DFT results

We ran DFT (PBEsol) on HfTiCu [#107] (-3% uniaxial strain parallel to [100]) and found that its cell volume per atom is 16.3 Å³/atom.
We ran AM05 on TiNiGe [#62] and found that its cell volume per atom is 13.5 Å³/atom.
We ran DFT (PBEsol) on NiCu [Pm-3m] and found that its cell volume per atom is 10.8 Å³/atom.
We ran GFN1-xTB (tight binding) on GaAl4PAs4 [Imm2] (at 6 GPa) and found that its cell volume per atom is 20.4 Å³/atom.
We ran hybrid DFT (HSE06) on Ta4AuC2As [P-6m2] and found that its cell volume per atom is 14.4 Å³/atom.
We ran DFT (r2SCAN) on GaAl4N2As3 [R3m] and found that its cell volume per atom is 17.5 Å³/atom.
We ran r2SCAN+D4 on Cu₄In [#87] and found that its cell volume per atom is 13.2 Å³/atom.
We ran PET-OMAD-S (machine-learned potential) on Ag4In3SnSb4 [Pm] and found that its cell volume per atom is 22.7 Å³/atom.
When PtRuAl₂ [#225] is calculated with rVV10, the cell volume per atom is 14.2 Å³/atom.
When InGaAl4P2Sb4 [Cm] is calculated with hybrid DFT (HSE06), the cell volume per atom is 26.9 Å³/atom.
When AuAsTe₄ [#12] (-0.75% uniaxial strain parallel to [100]) is calculated with hybrid DFT (HSE06), the cell volume per atom is 26.4 Å³/atom.
When ScAl₃ [#166] is calculated with MS-B86bl, the cell volume per atom is 17.5 Å³/atom.
We ran DFT (PBEsol) on SrLaAu₂P₂ [#164] (-3.6% uniaxial strain parallel to [112̄0]) and found that its cell volume per atom is 21.9 Å³/atom.
When unstrained CV2 (Pbcn) is measured, the volume is 10.99 Å³/atom (diffraction). We ran rVV10 on CV2 [P-3m1] (+2.4% uniaxial strain along [11-20]) and found that its cell volume per atom is 11.0 Å³/atom.
We ran DFT (r2SCAN) on Ag₅Sn [#189] ((0001) biaxial strain, ε = -1%) and found that its cell volume per atom is 18.0 Å³/atom.
When AgFeO2 (R-3m) is measured, the volume is 12.39 Å³/atom (diffraction). When AgFeO₂ [#122] is calculated with HISS, the cell volume per atom is 13.9 Å³/atom.